First-principles data

S (P21/c) (at 4 GPa) was studied in HSE06+D3(BJ), where its theoretical E<sub>g</sub>^dir equals 3.128 eV.
C<sub>10</sub>H<sub>4</sub>Cl<sub>2</sub>N<sub>4</sub>S<sub>4</sub> (P2<sub>1</sub>/c) was studied in HISS, where its theoretical E<sub>g</sub>^dir equals 1.668 eV and its directional harmonic mean hole mass ⟨1/m<sub>h</sub>*⟩⁻¹ equals 0.878 mₑ.
Ag<sub>2</sub>BaNb<sub>2</sub>O<sub>7</sub> (I4/mmm) was studied in DFT-LDA, where its theoretical E<sub>g</sub>^dir equals 1.387 eV.
As measured, HgBr2 (Cmc21) at ambient pressure has a band gap of 3.3 eV. mercuric bromide (HgBr<sub>2</sub>) (Cmc2<sub>1</sub>) (3 GPa) was studied in rev-vdW-DF2, where its theoretical E<sub>g</sub>^dir equals 1.330 eV.
Within DD-RSH-CAM, zirconium molybdate (ZrMo<sub>2</sub>O<sub>8</sub>) (P-3m1) (+1% uniaxial deformation along [1-100]) is found to have a theoretical E<sub>g</sub>^dir of 6.262 eV.
Within DFT-LDA, Cs<sub>2</sub>LiAgBr<sub>2</sub>Cl<sub>2</sub> (Pmm2) is found to have a theoretical E<sub>g</sub>^dir of 2.886 eV.
C<sub>10</sub>H<sub>12</sub>N<sub>2</sub> (Cc) (1.5 GPa) was studied in non-SCC DFTB+LJ (tight binding), where its theoretical E<sub>g</sub>^dir equals 3.795 eV.
Mo2SnS2Se4 (P3m1) was studied in HSE06 hybrid DFT, where its theoretical E<sub>g</sub>^dir equals 1.302 eV.
Within PBEsol+D3(BJ), C6F8O4 (P-1) (-1.5% uniaxial strain along [100]) is found to have a theoretical E<sub>g</sub>^dir of 3.078 eV.
Within vdW-DF2, Hg<sub>2</sub>SiTe<sub>4</sub> (I-42m) is found to have a theoretical E<sub>g</sub>^dir of 0.734 eV.
Within GW (G0W0@HSE06), BaPb<sub>2</sub>Te<sub>3</sub> (P-3m1) (biaxially strained by -0.5% in the (0001) plane) is found to have a theoretical E<sub>g</sub>^dir of 1.993 eV and a median photon energy of the optical transitions of 3.601 eV.
As measured, CrSi2 (P6222) has a smallest direct gap of 0.67 eV (optical absorption). C40 chromium disilicide was studied in HSE06 hybrid DFT, where its theoretical E<sub>g</sub>^dir equals 1.633 eV.
Within HSE06 hybrid DFT, Pb2Zn3S5 (R3m) (at 6 GPa) is found to have a theoretical E<sub>g</sub>^dir of 1.560 eV.
ordered Rb₁.₅K₀.₅ZnPb (Pm) was studied in HSE06 hybrid DFT, where its theoretical E<sub>g</sub>^dir equals 0.820 eV.
Within DFT (PBEsol), MgPb<sub>2</sub>ZnTe<sub>4</sub> (Pmm2) is found to have a theoretical E<sub>g</sub>^dir of 0.710 eV.
Within DFT-LDA, BaPbTi<sub>2</sub>O<sub>6</sub> (Amm2) is found to have a theoretical E<sub>g</sub>^dir of 1.788 eV.
ScSH (P-6m2) was studied in GW (G0W0@HSE06), where its theoretical E<sub>g</sub>^dir equals 2.290 eV.
Within HSE06+D3(BJ), C5H8Cl8Nb2O5 (P21/c) is found to have a theoretical E<sub>g</sub>^dir of 3.567 eV.
Within PBE0, LiAlSiGeO<sub>6</sub> (P2) (biaxially strained by +1% in the (010) plane) is found to have a theoretical E<sub>g</sub>^dir of 7.179 eV.
Within r2SCAN+rVV10, C<sub>5</sub>H<sub>5</sub>NO<sub>3</sub>S (P2<sub>1</sub>/c) (2 GPa) is found to have a theoretical E<sub>g</sub>^dir of 3.129 eV.
Experiment gives SiO2 (P42/mnm) an optical gap of 8.75 eV (single crystal, 290 K, optical absorption threshold). Within BLYP, high tridymite (silica) is found to have a theoretical E<sub>g</sub>^dir of 5.478 eV.
B<sub>5</sub>N<sub>4</sub>P (Imm2) was studied in TPSS, where its theoretical E<sub>g</sub>^dir equals 0.482 eV.
HfSn<sub>3</sub>O<sub>8</sub> (Cmmm) (biaxially strained by -1.5% in the (100) plane) was studied in PBE0@PBE, where its theoretical E<sub>g</sub>^dir equals 4.647 eV.
BeCu<sub>2</sub>GeS<sub>4</sub> (I-4) was studied in ωB97X, where its theoretical E<sub>g</sub>^dir equals 7.246 eV.